DFT results

Q: What does PBE+D3(BJ) give for TaW3Se5Te3 (Pm, no. 6) (+0.75% uniaxial strain along [100])?
A: The longest distance from Te to its first shell of neighbours is 2.781 Å and the mean transverse strain is -0.125 %.

Task: estimate the SevenNet-0 (machine-learned potential) result for MgHgO2 (Pmn2_1, no. 31).
Answer: shear modulus (Hill average) 23.78 GPa and Young's modulus (Hill average) 65.67 GPa

Q: What does DFT-PBEsol give for TiZrO4 (Cmmm, no. 65)?
A: The density is 4.895 g/cm³, the mean distance to the nearest neighbour is 1.982 Å, the lattice constant a is 6.631 Å, the lattice constant b is 6.697 Å, the lattice constant c is 3.103 Å and the mean distance from the Ti site to its 6 nearest neighbours is 1.976 Å.
In experiments on TiZrO4 (orthorhombic, Pbcn), the density is 5.15 g/cm³ (theoretical density from unit cell).

Q: What does MACE-MPA-0 (machine-learned potential) give for Li2TaNbO6 (C2/m, no. 12)?
A: The highest zone-centre vibration of the computed cell is 743.9 cm⁻¹ and the energy relative to the C2 order is 0.339 meV/atom.

Q: What does DFT (LDA) give for Ge2SbScTe5 (P3m1, no. 156) (+2% uniaxial strain along [1-100])?
A: The theoretical smallest direct gap is 0.380 eV.

Task: estimate the DFT (LDA) result for body-centered cubic silver (remark: doubtful).
Answer: density of states within about 0.2 eV of the Fermi level 0.270 states/eV per atom

Task: estimate the DFT-r2SCAN result for TiNbMo2 (Imm2, no. 44) (-0.8% uniaxial strain along [100]).
Answer: longest distance from Ti to its first shell of neighbours 3.188 Å and mean transverse strain 0.246 %

Q: What does DFT (LDA) give for LiMgF3 (Pm-3m) (remark: without LO-TO splitting)?
A: The highest zone-center phonon is 734 cm⁻¹.

Q: What does DFT (LDA) give for a sheet of InTe?
A: The lowest optical phonon at the zone centre (negative if imaginary) is 32.19 cm⁻¹.

Task: estimate the PET-OMAD-S+D3(BJ) (machine-learned potential) result for In3GaTe4 (P3m1, no. 156).
Answer: formation energy -0.20 eV per atom

Q: What does MACE-MPA-0 (machine-learned potential) give for YRe2SiC (Cmcm, no. 63) (at 2 GPa)?
A: The volume is 15.5 Å³ per atom.

Q: What does optB88-vdW give for 2H-WSSe?
A: The theoretical smallest direct gap is 1.754 eV.
When WSSe (alloy, P63/mmc) is measured, the optical gap is 1.77 eV (1 layer, micro-photoluminescence peak).

Task: estimate the DFT-PBEsol result for RbLiTa2O6 (Fm-3m, no. 225) (at 2.5 GPa).
Answer: shear modulus (Hill average) 125.4 GPa, Young's modulus (Hill average) 315.4 GPa, elastic constant C11 477.9 GPa, elastic constant C12 85.58 GPa and elastic constant C44 92.26 GPa

Task: estimate the DFT-PBE result for SnGeS2 (P4/mmm).
Answer: bulk modulus 58 GPa

Q: What does MEAM (force field) give for rock-salt NbC (Fm-3m) (+0.8% biaxial strain in the (001) plane) (remark: without LO-TO splitting)?
A: The highest zone-center phonon is 546 cm⁻¹.
Experiment gives unstrained NbC (Fm-3m) a zone-centre TO phonon of 17 THz, or 567 cm⁻¹ (zone-centre optical mode, TO and LO not distinguished).

Task: estimate the SevenNet-l3i5 (machine-learned potential) result for Sc2MnFeSi2 (P-4m2, no. 115).
Answer: formation energy -0.63 eV per atom